Computed values

r²SCAN run on Ca₃CTe [No. 221] finished: formation energy = -0.7 eV per atom
r²SCAN run on M'-YTaO₄ [No. 13] finished: calculated band gap = 4.6 eV; vs experimental value: optical gap 5.1 eV (at an unstated temperature, from absorption and luminescence, on a powder)
a calculation of effective masses (r2SCAN on HSE06+D3's structure, without spin-orbit coupling) run on SnSe [No. 62] finished: hole mass in the lightest direction = 0.09 mₑ, hole mass in the heaviest direction = 0.80 mₑ, density-of-states mass of the holes = 0.37 mₑ, holes' distance to the next band at their edge = 0.46 eV, holes' least distance to the next band, among the states near their edge = 0.11 eV; vs experimental value: hole mass 0.15 m_e (orthorhombic, density-of-states)
r2SCAN+rVV10 run on Tl₂Hg₃SeS₃ [No. 9] finished: formation energy = -0.3 eV per atom
r2SCAN+rVV10 run on Sr2NI [P-3m1] finished: formation energy = -1.3 eV per atom
r²SCAN run on Ti₂Os₃Sb₂ [No. 160] finished: magnetic moment = 0.0 μB per atom
HSE06 run on SrAu₂O₄ [No. 88] finished: calculated band gap = 3.3 eV
rev-vdW-DF2 run on Cs₄HgTeF₄ [No. 156] finished: volume = 29 Å³ per atom
r2SCAN+rVV10 run on PdSn₂S₂ [No. 148] finished: magnetic moment = 0.0 μB per atom
r²SCAN run on Li₃IrH₄ [No. 63] finished: volume = 9 Å³ per atom
r²SCAN run on Li11O4(PO4) [P-42m] finished: volume = 9 Å³ per atom
r²SCAN run on Ca₂TlIn₃ [No. 156] finished: share of sunlight that a flat surface absorbs = 39 %, plasmonic quality −ε1/ε2 at 300 nm = 1.07, reflectance at 300 nm = 64 %, transmittance of daylight through a film 10 nm thick = 11 %
r²SCAN run on MgAl [No. 221] finished: density = 2.26 g/cm³, cohesive energy = 2.58 eV/atom, states at Fermi level = 0.336 per eV per atom
r²SCAN run on CdSb2O6 [P-31m] finished: hole mass in the heaviest direction = 13.57 mₑ, holes' distance to the next band at their edge = 0.32 eV, electrons' least distance to the next band, among the states near their edge = 4.05 eV, holes' least distance to the next band, among the states near their edge = 0.05 eV, distance from the electrons' edge to the other spin's = 0.00 eV, distance from the holes' edge to the other spin's = 0.00 eV
r²SCAN run on iridarsenite (IrAs2) [P21/c] finished: highest zone-centre line's slope with pressure = 2.56 cm⁻¹ per GPa, highest zone-centre line's Grüneisen parameter = 1.34, highest Raman-active line's slope with pressure = 2.56 cm⁻¹ per GPa, least Grüneisen parameter of a zone-centre line above 50 cm⁻¹ = 0.50, bulk modulus under hydrostatic pressure = 167 GPa, highest vibration at Γ, without the longitudinal shift = 318 cm⁻¹
r²SCAN run on NaClO₃ [No. 160] finished: density = 2.44 g/cm³, energy above competing phases = 172 meV/atom, cohesive energy = 2.86 eV/atom; vs experimental value: NaClO3 (cubic, P213): density 2.49 g/cm³ (single crystal, 298 K)